Computed values

Compound & Symmetry & Case & lab value & Theory & Remark & Result \\
\hline
cubic perovskite SrHfO₃ & - & Ti substitutional on Hf, 1 in 8 & - & r²SCAN & - & lattice constant a 4.083 Å; mean distance from the doped site to its 6 nearest neighbours 1.987 Å; change in volume per atom -1.628 % \\
(112̄0)-oriented RbKCl₂ surface & R3̄m, no. 166 & 6.8 Å film & - & PBEsol & - & ionization potential 5.6 eV \\
MgZnW₂O₈ & P2, no. 3 & neutral W-site vacancy (site 2 of 2), 24-atom cell & - & PBE0 & - & calculated widest gap near the Fermi level 1.684 eV; calculated gap between filled and empty levels 0.000 eV; net spin moment of the cell 6 μB; largest spin moment on one atom 1.246 μB \\
PbSe & - & slab cut parallel to the (110) plane, about 15 Å thick, with Ge for the outermost Pb & - & LAK & - & ionization potential 5.1 eV \\
(0001)-oriented omega-phase Zr surface & - & 14.5 Å film & Zr (phase not stated): work function 4.12 eV (thermal work function, thermionic) & PBEsol & - & work function 3.5 eV \\
Pt₄SeS₇ & - & 2D form & - & PBEsol & - & calculated widest gap near the Fermi level 1.629 eV; calculated gap between filled and empty levels 1.629 eV \\
(112̄0)-oriented Y₂ScGaN₄ surface & R3m, no. 160 & 4.9 Å film & - & PBEsol & - & ionization potential 3.4 eV \\
layered perovskite Sr₂RuO₄ & I4/mmm, no. 139 & - & - & PBE & - & calculated band gap 0.0 eV \\
(010)-oriented AlB₂N₃ surface & Cm, no. 8 & 6.6 Å film & - & PET-MAD-S 1.6 (machine-learned potential) & - & surface energy 1.6 J/m² \\
Ga₂Al₃Sb₅ & Cm, no. 8 & - & - & r²SCAN & - & lattice constant a 7.551 Å; lattice constant b 4.360 Å; lattice constant c 17.96 Å; density 4.702 g/cm³; mean distance to the nearest neighbour 2.666 Å; β of the conventional cell 98.05 ° \\
Si2CGe & Pmn21 & - & - & PBE & - & density of states within about 0.2 eV of the Fermi level 0.177 states/eV per atom \\
(112̄0)-oriented KGdOSe surface & R3m, no. 160 & 5.8 Å film & - & PBE & - & net magnetic moment 1.8 μB per atom \\
(010)-oriented InGaN₂ surface & Pmc2₁, no. 26 & 11.8 Å film & In0.5Ga0.5N (alloy, wurtzite, P63mc): band gap 1.75 eV (film, 295 K, optical absorption) & PBEsol & - & calculated smallest direct gap 0.485 eV \\
β-NaS & P63/mmc & (11-20) surface, 11.3 Å film & - & PBE & - & electron affinity 2.9 eV \\
VMnB2 & Amm2 & - & - & PBEsol & - & Poisson's ratio (Hill average) 0.210; longitudinal speed of sound in a polycrystal 9.310 km/s; transverse speed of sound in a polycrystal 5.642 km/s; elastic Debye temperature 912.2 K \\
AgFeAs & P4/nmm, no. 129 & - & - & PBEsol & doubtful & density of states within about 0.4 eV of the Fermi level 0.513 states/eV per atom \\
(112̄0)-oriented SnGe₄SeTe₄ surface & R3m, no. 160 & 4.2 Å film & - & r²SCAN & - & calculated smallest direct gap 1.067 eV \\
(112̄0)-oriented YAlN₂ surface & R3m, no. 160 & 5.1 Å film & - & PBEsol & - & calculated smallest direct gap 1.058 eV \\
KSb2 & C2/m & (010) surface, 8.4 Å film & - & r²SCAN & - & ionization potential 4.0 eV \\
GaAlNAs & P3m1 & neutral N vacancy, 36-atom cell & - & PBEsol & - & mean outward shift of the defect site's first shell of neighbours -0.158 Å; largest shift of a host atom 0.914 Å \\
(100)-oriented WTiO₄ surface & I4̄m2, no. 119 & 5.8 Å film & - & WC & - & density of states within about 0.2 eV of the Fermi level 0.395 states/eV per atom \\
(110)-oriented LaAu₂Sn surface & Fm3̄m, no. 225 & 10.3 Å film & - & PBE & - & density of states within about 0.2 eV of the Fermi level 0.504 states/eV per atom \\
MgTiO₃ & P1̄, no. 2 & neutral O-site vacancy (site 2 of 3), 30-atom cell & - & r²SCAN & - & largest shift of a host atom 0.176 Å \\
Si₄Ge₃C & P4̄3m, no. 215 & P substitutional on Ge, 1 in 12 & - & PBE & - & substitution energy -0.4 eV \\
(110)-oriented CsCl-type LuAu surface & - & 20.0 Å film & - & AM05 & - & work function 3.1 eV \\
(101)-oriented Ir₂Cu surface & I4/mcm, no. 140 & 3.5 Å film & - & RPBE & doubtful: it includes the strain energy of another functional's geometry & surface energy 1.0 J/m² \\
(001)-oriented Ru₂Si surface & Pnma, no. 62 & 14.8 Å film & - & PBE & - & work function 4.5 eV \\
Cd₆MgSeTe₆ & Cm, no. 8 & In substitutional on Cd (site 4 of 6), 16.7% In & - & PBE & - & lattice constant a 20.05 Å; lattice constant b 4.774 Å; lattice constant c 11.30 Å; mean distance from the doped site to its 4 nearest neighbours 2.872 Å; change in volume per atom 2.473 % \\
NaLiSe & F4̄3m, no. 216 & - & - & HSE06 & - & calculated band gap 3.4 eV \\
CuPt-ordered In2AsSb & R3m & (11-20) surface, 4.5 Å film & - & PBE+D3(BJ) & - & electron affinity 3.4 eV \\
HfZrTiSe₆ & - & In substitutional on Ti in a sheet, 1 in 4 & - & PBEsol & - & work function 5.7 eV \\
beta-GaS & - & 2D form, 3 layers & GaS (beta-GaS, hexagonal layered, P63/mmc): band gap 2.44 eV (few layers, 10.3 nm, spectroscopic imaging ellipsometry) & HSE06@PBE & - & calculated band gap 2.6 eV \\